Compound, Symmetry, System, Method, Calculated band gap [eV], experiment
rhombohedral MnS, R3̄m, lattice parameters set to MnSe values, DFT-PBEsol, 0.95, -
orthorhombic ordered Ga₀.₅In₀.₅Bi, Ama2, -, DFT-PBEsol, 0.00, -
monoclinic CsAgS₃, C2/c, "+2% biaxial strain in (001), no Poisson relaxation", LAK, 1.89, -
tetragonal ordered Hf₀.₅Zr₀.₅Pt₆In, I4/mmm, +4.5% biaxial strain parallel to (110), HSE12s, 0.00, -
Sc4Fe3Pd, Cmmm, -, DFT-r2SCAN, 0.00, -
Ba6MgZn2In3, Immm, -, DFT-r2SCAN, 0.00, -
cubic Li₂RhGa, F4̄3m, -2.4% biaxial strain parallel to (001), GW (G0W0 from PBEsol), 0.00, -
cubic TbNiBi, F4̄3m, -, HISS, 0.25, -
orthorhombic Y₄SnPTe₂, Cmmm, "P2/m ordered phase, 62% dissimilar pairs", DFT-HSE06, 0.00, -
monoclinic Hf₂InTe₄, P2/m, +1% axial strain in the [010] direction, DFT-HSE06, 0.00, -
monoclinic Au₂Co₂TeO₆, C2/m, +1.5% biaxial strain parallel to (010), DFT-r2SCAN, 0.34, -
monoclinic CaSeO₃, P2₁/c, +0.75% biaxial strain parallel to (010), DFT-HSE06, 5.78, -
CdZn4O5, I4/mmm, "+2% biaxial strain in the (001) plane, other dimensions held", DFT-HSE06, 1.42, -
MgZnPt6, Fm-3m, -2.4% biaxial strain in the (111) plane, DFT-HSE06, 0.00, -
orthorhombic Co₂Pd₃Fe, Pmm2, -1% axial strain in the [001] direction, DFT-PBEsol, 0.00, -
tetragonal Ba₃In₂O₆, I4/mmm, +1.5% axial strain along [100] at fixed cross-section, LAK, 1.52, "unstrained Ba3In2O6 (tetragonal, I4/mmm): band gap = 2.8 eV (powder)"